formula	space group	case	functional	remark	result	lab value
Sn₅Si₂Ge₇	R3m	Va_Sn⁰ (site 5 of 5), 42-atom cell	HSE12s	doubtful: a label or description may not fit the structure that was computed	density of states within about 0.4 eV of the Fermi level 0.167 states/eV per atom	-
MgBeCdSe3	Cc	-	SevenNet-l3i5 (machine-learned potential)	-	formation energy -0.9 eV per atom	-
SnSrF₆	R-3	In_Sn, 1 in 4	MACE-MPA-0 (machine-learned potential)	-	substitution energy 2.6 eV	-
Co2AuSi4	R-3m	Ge substituting for Si (10-fold site), 1 in 16	AM05	doubtful: it includes the strain energy of another functional's geometry	substitution energy 0.9 eV	-
La₂PTe	R3m	-	PET-OMat-S (machine-learned potential)	-	volume 31 Å³ per atom	-
InCo₃Sc₂	P6₃/mmc	-	DFT (r2SCAN)	doubtful	shear modulus (Hill average) 32.48 GPa; Young's modulus (Hill average) 88.88 GPa; elastic constant C11 206.3 GPa; elastic constant C12 71.81 GPa; elastic constant C13 77.64 GPa; elastic constant C33 153.6 GPa	-
Ga₃Co₂La₃(010) slab	C2/m	10.9 Å film	hybrid DFT (HSE06)	doubtful: it includes the strain energy of another functional's geometry	surface energy 1.3 J/m²	-
Sb₂SeTe₂	C2/m	sheet, 1 layer	HSE06+D3	-	electron affinity 4.3 eV	-
WNbS₃Te	Pmm2	Ga_W (10-fold site), 1 in 4	optPBE-vdW	-	density of states within about 0.4 eV of the Fermi level 0.344 states/eV per atom	-
Nb₂Zr₂C₃	R-3m	-	DFT-LDA	-	density of states within about 0.2 eV of the Fermi level 0.589 states/eV per atom	-
rhombohedral KNbO3	R3m	Y substituting for Nb, 1 in 7	DFT (PBEsol)	-	net spin moment of the cell 2 μB; largest spin moment on one atom 0.167 μB	-
TaSi₂	P3₂12	Ag_Ta, 1 in 9	DFT (PBEsol)	-	density of states within about 0.4 eV of the Fermi level 0.309 states/eV per atom	-
Al₃BNAs₃	P1	-	DFT (r2SCAN)	-	lattice constant a 3.636 Å; lattice constant b 6.282 Å; lattice constant c 6.397 Å; density 3.976 g/cm³; mean distance to the nearest neighbour 2.032 Å; mean distance from As to its 3 nearest neighbours 2.313 Å	-
AgH₃NBr	P2₁/m	Pb_Ag, 1 in 8	DFT (PBEsol)	-	substitution energy 0.5 eV	-
Ga₂BaO₄	Fd-3m	-	r2SCAN+D4	-	calculated band gap 2.0 eV	-
AlMo₂W	P4₂/mmc	Re_W, 1 in 8	DFT (PBEsol)	-	density of states within about 0.4 eV of the Fermi level 0.438 states/eV per atom	-
AlIrMn₂(110) slab	F-43m	8.3 Å film	DFT (r2SCAN)	-	surface energy 1.8 J/m²	-
Ni₂PdFe₆Mn₃	P4mm	Co_Ni (next to 8 Fe and 4 Mn), 1 in 8	DFT (PBEsol)	doubtful	density of states within about 0.4 eV of the Fermi level 1.153 states/eV per atom; spin polarisation near the Fermi level 4.08 %; net spin moment of the cell 43.61 μB; largest spin moment on one atom 2.485 μB	-
Ni₃Rh	Pm-3m	-	DFT-LDA	doubtful: it includes the strain energy of another functional's geometry	formation energy 0.1 eV per atom	-
RuThSi₃	I4mm	Ge_Si (4-fold site), 1 in 15	r2SCAN+D3(BJ)-ATM	-	density of states within about 0.4 eV of the Fermi level 0.343 states/eV per atom	-
Y2Cu2O5	C2/m	-	PET-OMat-S (machine-learned potential)	-	volume 12 Å³ per atom	Y2Cu2O5 (Pna21): volume 13.05 Å³/atom (diffraction)
Ti₂Zr₂C₃	C2/m	-	vdW-DF3-opt1	-	calculated band gap 0.0 eV	-
ordered Mg₀.₂₅Cd₀.₅Hg₀.₂₅Se	I-42m	-	WC	doubtful: it includes the strain energy of another functional's geometry	formation energy -0.6 eV per atom	-
FrK2Au3Bi2	R-3m	-	DFT (PBEsol)	-	bulk modulus 21 GPa	-
In₅Pt(100) slab	I4/mcm	7.0 Å film	hybrid DFT (HSE06)	-	calculated band gap 0.0 eV	-
LaAuGe	-	(11-20) film, about 9 Å thick (on the ordered crystal's own axes), with Ag for the outermost Au	hybrid DFT (HSE06)	-	calculated band gap 0.0 eV	-
ordered Mg₀.₈Zn₀.₂Rh	P4/mmm	-	hybrid DFT (HSE06)	-	density of states within about 0.4 eV of the Fermi level 0.365 states/eV per atom	-
MoTaO₄(100) slab	Cmmm	6.9 Å film	DFT (r2SCAN)	-	mean distance to the nearest neighbour 1.953 Å; distance between the film's outermost nuclei 6.533 Å; shortest distance between two atoms 1.883 Å	-
IrKS₂	P-3m1	-	optB88-vdW	doubtful: it includes the strain energy of another functional's geometry	formation energy -0.9 eV per atom	-
TaCsI₆	C2/c	Va_I⁰ (site 1 of 3), 32-atom cell	r2SCAN+D3(BJ)	-	calculated widest gap near the Fermi level 1.130 eV; calculated gap between filled and empty levels 0.102 eV	-
In₂Au₃PdCa₂	P3m1	Ba_Ca (14-fold site), 1 in 8	PET-MAD-S 1.6 (machine-learned potential)	-	substitution energy 0.6 eV	-
Ti4TaRu5	P4/mmm	-	HISS	-	calculated band gap 0.0 eV	-